DFT results

Formula	Space group	Case	Method	Result	observed
Au5Li3Na8O8	Pm	-	r²SCANh	net magnetic moment 0.00 μB/atom	-
LBO (LiB3O5)	Pna21	-	DFT-HSE06	theoretical least direct gap 8.32 eV; density 2.47 g/cm³	band gap 7.75 eV (298 K, direct), density 2.47 g/cm³ (298 K)
CoNiSe2	P-3m1	j: 1.1, double counting: fixed, kelvin: 600	PBEsol+DMFT at 600 K with J = 1.1 eV and a fixed double counting, paramagnetic	paramagnet's gap by DMFT 0.0 eV; mass enhancement by DMFT 2.4; electronic heat capacity coefficient γ by DMFT, per formula unit 21.2 mJ/(mol K²); paramagnet's largest lasting local moment along one axis by DMFT 1.0 μB; largest instantaneous local moment along one axis by DMFT 1.71 μB	-
NbNi2LiO6	R3	-	DFT-r2SCAN	formation energy -1.86 eV/atom	-
ZnBa	Cmcm	-	DFT-r2SCAN	volume 34.9 Å³/atom	-
AuAgBr4	C2/c	-	rev-vdW-DF2	formation energy -0.22 eV/atom	-
Sr2Pd3Au3Ga4	P6/mmm	-	DFT-r2SCAN	volume 19.6 Å³/atom	-
As2O3	P2_1	-	r²SCAN+D4	volume 16.2 Å³/atom	As2O3 (P21/c): volume 15.41 Å³/atom (diffraction)